DFT results

HfTiNi2Cu2Ga2 in P-4m2, No. 115, neutral Hf-on-Cu antisite, 32 atoms per supercell, pure elements as reference | HSE06 (remark: doubtful: it includes the strain energy of another functional's geometry) | formation energy E_f 1.93 eV
MgHf2Pt4Zn (10-10) in R-3m, No. 166, film thickness 3.9 Å | PBEsol | electron work function 4.16 eV
Ru4Rh5 in I4/mmm, No. 139, neutral Rh vacancy defect (next to 6 Rh and 6 Ru), supercell of 27 atoms, under rhodium-rich conditions | HSE06 (remark: doubtful: it includes the strain energy of another functional's geometry) | formation energy E_f 2.90 eV
Mg3ZnIn in C2/m, (001) surface, 9.3 Å film | LDA | electron work function 4.35 eV
TaV3N3 in C2/m, No. 12 | RPA@r²SCAN | mixing energy relative to V4N3 and Ta4N3 in the I4/mmm structure 9.284 meV atom⁻¹
Zr2Pd4ZnAl in P-3m1, No. 164, In at the Pd position (next to 4 Pd, 3 Zn and 4 Zr), site fraction 1/16 | r²SCAN+rVV10 | density of electronic states g(E) within roughly 0.4 eV on either side of the Fermi level 0.524 states/eV per atom
RuTlTeO6 in P312, neutral Ru interstitial, 27-atom cell | mBEEF | density of electronic states g(E) within roughly 0.4 eV on either side of the Fermi level 0.338 states/eV per atom | spin polarization around the Fermi energy -26.00 % | total magnetic moment per cell 3.721 μB | largest local spin magnetic moment μ_spin 0.937 μB
Ta3TiC2Sn2 in P3m1, No. 156 | r²SCAN | V/N 15.5 Å3/atom
In8TeS2Se5 in P3m1, No. 156 | HISS+SOC | theoretical largest spacing between adjacent energy levels near the Fermi level 0.866 eV | theoretical HOMO-LUMO gap 0.866 eV
La2Pt3AgGe4 in C222, No. 21, Zn at the Ge position (site 3 of 3), site fraction 1/12 | SOGGA (remark: doubtful: it includes the strain energy of another functional's geometry) | substitutional energy 0.98 eV
Ti2AlN in P63/mmc, No. 194 | MS-PBEl | density of electronic states g(E) within roughly 0.2 eV on either side of the Fermi level 0.437 states/eV per atom
ε-FeSi in P213, Al substituting for Si, 1 in 16 | PBEsol | theoretical HOMO-LUMO gap 0.000 eV
CsMgAgS2 in Cmme, No. 67, neutral Mg vacancy defect, 30-atom supercell | r²SCAN (remark: doubtful: the moment doesn't fit the electron count, so bands are partly filled on this k-mesh) | total magnetic moment per cell 1.667 μB | largest local spin magnetic moment μ_spin 0.273 μB
Ti2NiZn5 (100) in I4/mmm, No. 139, film thickness 3.8 Å | HSE06 (remark: doubtful) | spin polarization around the Fermi energy -34.96 %
V2NAs in P63/mmc, No. 194, Sn at the vanadium position, site fraction 1/16 | HSE06 | substitutional energy 5.57 eV
FeAs4 in C2/m, No. 12 | optPBE-vdW | V/N 19.0 Å3/atom
RhNi3 (111) in Pm-3m, No. 221, film thickness 4.1 Å | PBEsol | electron work function 5.19 eV
TiS3 in P21/m, No. 11, Al at the S position (site 2 of 3), site fraction 1/24 | r²SCAN+rVV10 (remark: doubtful) | total magnetic moment per cell 0.999 μB | largest local spin magnetic moment μ_spin 0.267 μB
MgCN2 in R-3m, (11-20) surface, 4.9 Å film | PBEsol | VBM depth below vacuum 5.09 eV
Rh2In2Sn in P4/mbm, No. 127, Ge at the Sn position, site fraction 1/6 | PET-MAD-S 1.6 (machine-learned potential) | substitutional energy -0.06 eV
CdSnAsSb in Cm, No. 8 | HSE06 | density of electronic states g(E) within roughly 0.4 eV on either side of the Fermi level 0.048 states/eV per atom
Li2BaSiTe4 in I-42m, (100) surface, 11.2 Å film | PBEsol | γ_surf 0.33 J m⁻²
TaNb2Mn3 (110) in P4/mmm, No. 123, film thickness 4.3 Å | HSE06 | theoretical energy gap 0.00 eV
Ga2TeSe in P3m1, No. 156 | r²SCAN+D3(BJ) | V/N 27.4 Å3/atom
InSnBi in P3m1, (11-20) surface, 3.4 Å film | HSE06 (remark: doubtful) | density of electronic states g(E) within roughly 0.2 eV on either side of the Fermi level 0.419 states/eV per atom
PdCuZnAl, slab cut parallel to the (110) plane, ≈11 Å thick, Al → Sn substitution at the outermost Al sites | PBEsol | density of electronic states g(E) within roughly 0.2 eV on either side of the Fermi level 0.299 states/eV per atom
eta-Mn3N2 in I4/mmm, No. 139 | PBEsol (remark: not the ground state) | net spin moment 1.30 Bohr magnetons per atom
Sb2SeTe2 in P-1, No. 2 | LDA (remark: doubtful: the gap is so narrow that the bands may be crossed or inverted) | theoretical energy gap 0.03 eV; vs observed: Sb2SeTe2 (alloy, R-3m): band gap = 0.42 eV (98 K, FTIR)
CaPd2Zn2 in P4/mbm, No. 127, In at the Pd position, site fraction 1/12 | PBEsol | density of electronic states g(E) within roughly 0.4 eV on either side of the Fermi level 0.365 states/eV per atom
V4O2H7F in P1, No. 1 | PET-OMat-S (machine-learned potential) | V/N 10.6 Å3/atom
Pb4SnSe5 (100) in C2/m, No. 12, film thickness 6.2 Å | HSE12 (remark: doubtful: it includes the strain energy of another functional's geometry) | γ_surf 0.41 J m⁻²
Mn5Ga6 (001) in Immm, No. 71, film thickness 5.9 Å | LDA+SOC | electron work function 4.65 eV